Calculated properties

compound & symmetry & case & measured & theory & result \\
\hline
SnSi$_2$Ge$_3$ & No. 8 & chemically ordered, Cm & - & r²SCAN & ρ 4.614 g/cm3; average nearest-neighbour interatomic distance 2.431 Å; cell length a 7.017 Å; b-axis lattice constant 12.16 Å; c 7.026 Å; β (conventional cell) 109.4 deg \\
ordered Mg$_{0.5}$Zn$_{0.5}$Se & No. 156 & - & - & LDA & ρ 4.369 g/cm3; average nearest-neighbour interatomic distance 2.454 Å; cell length a 4.040 Å; c 26.64 Å; mean distance d$_{avg}$ of the 4 nearest atoms from the Se site 2.482 Å \\
Sn2SSe3 & P3m1 & - & - & PBE+D3(BJ) & ρ 5.909 g/cm3; average nearest-neighbour interatomic distance 2.757 Å; cell length a 3.778 Å; c 11.52 Å; mean distance d$_{avg}$ of the 6 nearest atoms from the Sn site 2.773 Å \\
ordered Hg$_{0.5}$Cd$_{0.5}$S & No. 123 & - & - & PBEsol & ρ 7.791 g/cm3; average nearest-neighbour interatomic distance 2.715 Å; cell length a 3.847 Å; c 5.430 Å; mean distance d$_{avg}$ of the 6 nearest atoms from the Hg site 2.719 Å \\
β-Ti & - & - & density 4.32 g/cm³ (β, bcc, high-temperature phase, actual measurement temperature unclear), a = 3.32 Å (β, bcc, above 880 C) & PBE & ρ 4.620 g/cm3; average nearest-neighbour interatomic distance 2.817 Å; cell length a 3.253 Å; mean distance d$_{avg}$ of the 8 nearest atoms from the Ti site 2.817 Å \\
Ta$_6$CN$_2$ & No. 162 & P$\bar{3}$1m configuration, 67% heteroatomic pairs & - & r²SCAN & ρ 15.40 g/cm3; average nearest-neighbour interatomic distance 2.162 Å \\
ScSbSeTe$_2$ & No. 160 & - & - & rev-vdW-DF2 & ρ 5.797 g/cm3; average nearest-neighbour interatomic distance 2.881 Å; cell length a 4.097 Å; c 29.61 Å; mean distance d$_{avg}$ of the 6 nearest atoms from the Sc site 2.846 Å \\
hcp Ta & No. 194 & - & Ta (Im-3m): density 16.65 g/cm³ (initial density of shock-compression samples) & r²SCAN & ρ 16.21 g/cm3; average nearest-neighbour interatomic distance 2.890 Å; cell length a 2.890 Å; c 5.125 Å; mean distance d$_{avg}$ of the 12 nearest atoms from the Ta site 2.974 Å \\
Mo$_6$RuNi & No. 200 & uniaxial strain ε = -1.5% along [001] & - & PBEsol & ρ 10.53 g/cm3; average nearest-neighbour interatomic distance 2.499 Å; shortest Mo–neighbor distance in the first coordination shell 2.401 Å; longest Mo bond length in the first coordination shell 2.996 Å; average lateral strain 0.386 % \\
Co$_3$Sn$_2$S$_2$ & No. 166 & collinear AFM, moments changing sign from one (0001) plane to the next & Co3Sn2S2 (rhombohedral, R-3m): density 7.29 g/cm³ (123 K, calculated from X-ray cell) & PBE & ρ 7.200 g/cm3; average nearest-neighbour interatomic distance 2.314 Å \\
ordered RuGe$_{0.25}$Si$_{0.75}$ & No. 6 & - & - & PBEsol & ρ 8.547 g/cm3; average nearest-neighbour interatomic distance 2.444 Å; cell length a 5.795 Å; b-axis lattice constant 2.957 Å; c 6.362 Å; β (conventional cell) 90.29 deg \\
Co$_3$Pd & No. 44 & collinear AFM, moments changing sign from one (100) plane to the next & - & PBEsol & ρ 10.07 g/cm3; average nearest-neighbour interatomic distance 2.487 Å \\
NbNO & No. 12 & - & - & PBEsol & ρ 5.090 g/cm3; average nearest-neighbour interatomic distance 1.928 Å; cell length a 13.02 Å; b-axis lattice constant 3.848 Å; c 6.725 Å; β (conventional cell) 107.8 deg \\
InBNSb & Pmm2 & - & - & PBEsol & ρ 6.108 g/cm3; average nearest-neighbour interatomic distance 1.973 Å; cell length a 2.714 Å; b-axis lattice constant 3.241 Å; c 8.078 Å; mean distance d$_{avg}$ of the 2 nearest atoms from the In site 2.378 Å \\
V2NbTa2C5 & Imm2 & - & - & r²SCAN & ρ 9.874 g/cm3; average nearest-neighbour interatomic distance 2.140 Å; cell length a 3.090 Å; b-axis lattice constant 4.381 Å; c 15.32 Å; mean distance d$_{avg}$ of the 6 nearest atoms from the V site 2.147 Å \\
CdZrNSb & No. 156 & - & - & PBE & ρ 5.586 g/cm3; average nearest-neighbour interatomic distance 2.281 Å; cell length a 4.151 Å; c 6.760 Å; average distance from the Zr site to its first coordination shell 1.929 Å \\
ScB3N4 & Imm2 & - & - & rVV10 & ρ 2.851 g/cm3; average nearest-neighbour interatomic distance 1.521 Å; cell length a 2.657 Å; b-axis lattice constant 11.16 Å; c 5.242 Å; mean distance d$_{avg}$ of the 3 nearest atoms from the Sc site 1.883 Å \\
Cs2PtI6 & Fm-3m & - & a = 11.37 Å (powder) & PBEsol & ρ 5.661 g/cm3; average nearest-neighbour interatomic distance 2.968 Å; cell length a 11.28 Å; average distance from the I site to its first coordination shell 2.676 Å \\
ScAuH2F2 & #160 & - & - & PBE+D3(BJ) & ρ 5.765 g/cm3; average nearest-neighbour interatomic distance 1.929 Å; cell length a 3.303 Å; c 25.78 Å; mean distance d$_{avg}$ of the 7 nearest atoms from the Sc site 2.017 Å \\
Pt4SiGe3 & Pm & - & - & PBEsol & ρ 13.44 g/cm3; average nearest-neighbour interatomic distance 2.465 Å; cell length a 5.710 Å; b-axis lattice constant 3.681 Å; c 6.036 Å; β (conventional cell) 90.18 deg \\
AuCdSb & No. 216 & uniaxial strain ε = -1.2% along [001] & - & PBE & ρ 9.648 g/cm3; average nearest-neighbour interatomic distance 2.889 Å; shortest Au–neighbor distance in the first coordination shell 2.889 Å; longest Au bond length in the first coordination shell 2.889 Å; average lateral strain 0.512 % \\
SrPdO$_2$ & No. 123 & - & - & PBE & ρ 6.419 g/cm3; average nearest-neighbour interatomic distance 2.210 Å; cell length a 4.101 Å; c 3.477 Å; mean distance d$_{avg}$ of the 4 nearest atoms from the Sr site 2.688 Å \\
TaW$_2$O$_8$ & No. 65 & - & - & PBE & ρ 8.589 g/cm3; average nearest-neighbour interatomic distance 1.950 Å; cell length a 6.503 Å; b-axis lattice constant 10.47 Å; c 3.841 Å; mean distance d$_{avg}$ of the 6 nearest atoms from the Ta site 1.971 Å \\
InNa$_7$O$_4$ & No. 12 & - & - & PBE & ρ 2.268 g/cm3; average nearest-neighbour interatomic distance 2.200 Å; cell length a 7.748 Å; b-axis lattice constant 8.099 Å; c 7.930 Å; β (conventional cell) 90.99 deg \\